DFT results

Within DFT-r2SCAN, a neutral P-on-N antisite (site 1 of 3) in In6N3PAs2 (Cm) (36-atom cell, from the pure elements) is found to have a formation energy E_f of -0.88 eV.
Zinc at the lithium position in Li2TlBiCl6 (R-3, No. 148) (on 1 of 6 sublattice sites) was studied in SOGGA, where its total spin magnetic moment of the cell equals 0.999 μ_B and its max. atomic spin moment ms equals 0.426 μ_B.
Within DFT-r2SCAN, a cobalt phosphoselenide(001) slab (Pbca, No. 61) (d_slab = 16.6 Å) is found to have an ionisation energy of 5.06 eV.
Within DFT-r2SCAN, IrGa2 (P-62m, No. 189) is found to have a D(E) averaged from about 0.4 eV below to about 0.4 eV above EF of 0.274 states/eV per atom.
Within mBEEF, the neutral tellurium vacancy in ZrPtSe2Te2 (P-3m1, No. 164) (supercell size: 24 atoms) is found to have a D(E) averaged from about 0.4 eV below to about 0.4 eV above EF of 0.356 states/eV per atom.
Niobium at the titanium position in Ti3Ir2Sn3 (P-62m, No. 189) (on 1 of 9 sublattice sites) was studied in DFT-r2SCAN, where its unit cell dimension a equals 7.449 Å, its unit-cell parameter c equals 2.976 Å, its ⟨dNN⟩ (dopant site, 12-fold coordination) equals 2.914 Å and its volumetric strain based on volume per atom equals 0.486 %.
Antimony at the hafnium position (site 2 of 2) in Hf2TaSnS8 (P3m1, No. 156) (on 1 of 8 sublattice sites) was studied in DFT-r2SCAN, where its D(E) averaged from about 0.4 eV below to about 0.4 eV above EF equals 0.202 states/eV per atom.
Within DFT-r2SCAN, Fe3Sn (Pm-3m) is found to have a D(E) averaged from about 0.2 eV below to about 0.2 eV above EF of 0.408 states/eV per atom, an avg. Fermi velocity vF of 5.558 10⁵ m/s, a spin polarization near EF of -15.43 % and a max. atomic spin moment ms of 2.767 μ_B. When Fe3Sn (P63/mmc) is measured, the ordered moment is 2.2 μB (for Fe, saturation magnetisation).
LuFe2 (P63/mmc) was studied in DFT-PBEsol, where its unit cell dimension a equals 4.951 Å and its unit-cell parameter c equals 8.085 Å.
La2CrGa6 (Fm-3m, No. 225) was studied in DFT-PBEsol (remark: not the ground state), where its spin polarization near EF equals 45.78 %, its shear modulus (VRH average) equals 43.21 GPa, its Hill-averaged Young's modulus equals 109.5 GPa, its C11 equals 178.3 GPa, its C12 equals 28.53 GPa and its C44 equals 29.38 GPa.
Within DFT-HSE06, gold at the nickel position in Ta2NiAl3 (R-3m, No. 166) (on 1 of 4 sublattice sites) is found to have a D(E) averaged from about 0.4 eV below to about 0.4 eV above EF of 0.335 states/eV per atom.
Within TM, Te substituting for As in Rb4PtAs2 (R-3m) (1 in 8) (remark: doubtful: it includes the strain energy of another functional's geometry) is found to have an energy of substitution of -1.32 eV.
Within r2SCAN+D3(BJ), a 2D sheet of InSiS3 (C2/m, No. 12) (thickness 1 layer) is found to have a computed electronic band gap of 1.95 eV.
A sheet of CoTeBr (Pmmn) (1 layer) was studied in rVV10, where its E_form equals -0.27 eV/atom.
Within HISS, Sr3Pd7In2 (C2/m, No. 12) is found to have a D(E) averaged from about 0.4 eV below to about 0.4 eV above EF of 0.337 states/eV per atom.
Within sX-LDA, a SrMgH4(010) slab (Cmc21, No. 36) (d_slab = 6.6 Å) is found to have an ionisation energy of 5.84 eV.
LaYGa2 (P4/mmm, No. 123) was studied in PET-OMat-S (machine-learned potential) (remark: without LO-TO splitting), where its highest optical phonon frequency at Γ equals 150 cm⁻¹.
Within TM, a PdAg4Sn(110) slab (C2/m, No. 12) (d_slab = 7.6 Å) is found to have a D(E) averaged from about 0.2 eV below to about 0.2 eV above EF of 0.349 states/eV per atom.
La2GaAlSi4 (Amm2) was studied in DFT-PBEsol, where its D(E) averaged from about 0.4 eV below to about 0.4 eV above EF equals 0.467 states/eV per atom and its highest Γ-point phonon frequency of the simulation cell equals 333.1 cm⁻¹.
The (001) surface of YbNiGa (Pnma) (11.0 Å film) was studied in DFT-HSE06, where its E_vac − EF equals 2.56 eV.
Within DFT-PBEsol, a Co5NiGa6(010) slab (Cmmm, No. 65) (d_slab = 12.0 Å) is found to have an E_vac − EF of 4.88 eV.
Within vdW-DF2, MgZn2CdSSeTe2 (P1, No. 1) (remark: doubtful: it includes the strain energy of another functional's geometry) is found to have a ΔE_mix vs. P-4 Zn2Cd2SSeTe2 and P-4 Mg2Zn2SSeTe2 of -0.150 meV/atom.
In substituting for Sn in Pb4SnS4Se (C2) (1 in 5) was studied in DFT-HSE06, where its computed energy gap between occupied and unoccupied states equals 0.000 eV.
Within HSEsol, BaTa2As2O11 (R-3m, No. 166) is found to have a computed largest Eg near the Fermi energy of 4.427 eV and a computed energy gap between occupied and unoccupied states of 4.427 eV.